| Formula | Space group | Case | expt. | Functional | Remark | Result |
|---|---|---|---|---|---|---|
| CdZnTe2 | R3m, rhombohedral | biaxially strained by +2% in the (0001) plane, cell otherwise fixed | - | GLLB-SC | - | mean electron effective mass 0.08 m_e |
| CuAlCl2Br2 | Cm, monoclinic | ε_[010] = -2%, uniaxial | - | LDA | - | volume 22 Å³/atom |
| Cd4SSe3 | P4/mmm, tetragonal | - | - | SCAN | doubtful: it includes the strain energy of another functional's geometry | formation energy -0.6 eV/atom |
| cubic Laves phase HfW2 | - | - | volume = 18.28 Å³/atom (diffraction) | PET-OMat-S (machine-learned potential) | - | volume 18 Å³/atom |
| Ba2PbGeF12 | C2/m, monoclinic | - | - | PBEsol | - | shortest distance from Ge to its first shell of neighbours 1.813 Å; longest distance from Ge to its first shell of neighbours 1.829 Å |
| Li3AgCl4 | R-3m, rhombohedral | - | - | SevenNet-l3i5+D3(BJ) (machine-learned potential) | - | bulk modulus 36 GPa |
| CaSn2CdO4 | Pm, monoclinic | P = 1.5 GPa | - | LDA | - | volume 17 Å³/atom |
| WMo3S6Se2 | Pm, monoclinic | - | - | GLLB-SC | - | hole mass (harmonic mean over directions) 0.803 m_e |
| Li5PH2 | P4/mmm, tetragonal | - | - | PBE+D3(BJ) | without LO-TO splitting | highest zone-center phonon frequency 923 cm-1 |
| AlNbO4 | Cmmm, orthorhombic | under biaxial strain of -1% in the (001) plane | - | PBE | - | lowest optical phonon at the zone centre (negative if imaginary) -106.7 cm⁻¹; mean electronic relative permittivity 5.125; long-wavelength refractive index (mean over directions) 2.264 |
| Ge3N4 | P31c, trigonal | P = 8 GPa | - | HSE06@PBE | - | computed band gap 4.2 eV |
| HfTi3N2 | Amm2, orthorhombic | ε_[010] = +1%, uniaxial | - | RPBE | - | density of states within about 0.2 eV of the Fermi level 0.504 states/eV per atom; energy relative to the unstrained cell 1.271 meV/atom; uniaxial stress, positive in tension 2.981 GPa |
| BaSrTi2O6 | P4/mmm | - | - | r2SCAN | - | mean electron effective mass 0.62 m_e |
| Na2ZnGe | Cmcm, orthorhombic | +1.2% shear deformation between [010] and [100] | - | revPBE | doubtful | density of states within about 0.2 eV of the Fermi level 0.082 states/eV per atom |
| fluorite-type LaH2 | - | - | volume = 15.09 Å³/atom (diffraction) | PET-OMAD-S (machine-learned potential) | - | volume 15 Å³/atom |
| CrTi2VC4 | C2/m | -0.8% biaxial strain in the (100) plane | - | r2SCAN | - | volume 9 Å³/atom |
| PbZnTe2 | R-3m | - | - | SCAN | - | density of states within about 0.2 eV of the Fermi level 0.147 states/eV per atom |
| Fe3Ir6GeSi2 | P-3m1 | - | - | MACE-MPA-0 (machine-learned potential) | - | lowest optical phonon at the zone centre (negative if imaginary) -35.85 cm⁻¹ |
| Ge8SSe4Te3 | Pm | +1.5% uniaxial strain along [010] | - | LDA | doubtful | mean electron effective mass 0.26 m_e |
| AgB | P6_3/mmc, hexagonal | - | - | r2SCAN | - | formation energy 0.4 eV/atom |
| Al2PSb | P4/mmm, tetragonal | - | - | PBEsol | - | computed band gap 0.0 eV |
| Ti4CrN5 | R-3m | at 3 GPa | - | PBE | - | change in volume -1.085 % |
| Mg2ZnO3 | P-3m1, trigonal | +1.6% [1-100] uniaxial strain, lateral dimensions fixed | - | HSE06@PBE | - | computed band gap 4.9 eV |
| HfZr2C2N | P3m1, trigonal | - | - | PBEsol | - | volume 12 Å³/atom |